Calculated properties

| crystal | symmetry | system | experiment | functional | bulk modulus [GPa] |
|---|---|---|---|---|---|
| cubic TiWCuAl | F-43m | - | - | PET-MAD-S 1.6 (machine-learned potential) | 154 |
| ZnSe (zinc selenide) | - | at p = 3 GPa | ZnSe (F-43m) at ambient pressure: bulk modulus = 64 GPa | DFT-PBE | 71 |
| cubic Sr6SnPbO2 | Fm-3m | - | - | PET-OMAD-S (machine-learned potential) | 46 |
| HfTaC2 | P4/mmm | - | - | PET-OMAD-S (machine-learned potential) | 268 |
| tetragonal WMoC | I-4m2 | - | - | DFT-PBEsol | 318 |
| rhombohedral Zn2SeTe | R3m | - | - | PET-OMAD-S (machine-learned potential) | 54 |
| cubic Na4H3I | Pm-3m | - | - | PET-OMAD-S (machine-learned potential) | 17 |
| tetragonal TiSi2C3 | I-4m2 | - | - | DFT-PBEsol | 200 |
| rock-salt lithium chloride | Fm-3m | - | bulk modulus = 29.8 GPa | DFT-PBE | 32 |
| hexagonal IrCu | P-6m2 | - | - | PET-OMAD-S (machine-learned potential) | 250 |
| ScAlN2 | R3m | +1.6% uniaxial strain along [1-100] | - | DFT-PBEsol | 162 |
| tetragonal InYAl2N4 | I-4 | - | - | DFT-PBEsol | 157 |
| tetragonal RuCuAl | I4mm | - | - | PET-OMat-S (machine-learned potential) | 163 |
| HfRuPdSi2 | I-4m2 | - | - | DFT-PBEsol | 202 |
| InCl | Cmcm | - | - | PET-OMAD-S (machine-learned potential) | 22 |
| hexagonal MoP (molybdenum phosphide) | P-6m2 | at p = 8 GPa | MoP (WC-type hexagonal, P-6m2): bulk modulus = 213 GPa (powder, 300 K, high-pressure synchrotron XRD) | PET-OMAD-S (machine-learned potential) | 256 |
| RhTe2 | Pa-3 | - | - | PET-OMAD-S (machine-learned potential) | 107 |
| InP (indium phosphide) | - | - | bulk modulus = 71 GPa (from measured elastic constants) | DFT-PBEsol | 67 |
| CsCl-type LuAu | - | - | - | DFT-PBEsol | 109 |
| InN (indium nitride) | - | at p = 5 GPa | InN (wurtzite, P63mc) at ambient pressure: bulk modulus = 144 GPa (X-ray diffraction) | DFT-PBEsol | 159 |
| B6Sb5As | Cm | - | - | DFT-PBEsol | 111 |
| hexagonal YC2 (yttrium dicarbide) | P6/mmm | - | - | DFT-PBEsol | 213 |
| tetragonal La2PSe | P4/mmm | - | - | PET-OMAD-S (machine-learned potential) | 68 |
| tetragonal WGeSi | I4mm | - | - | DFT-PBEsol | 211 |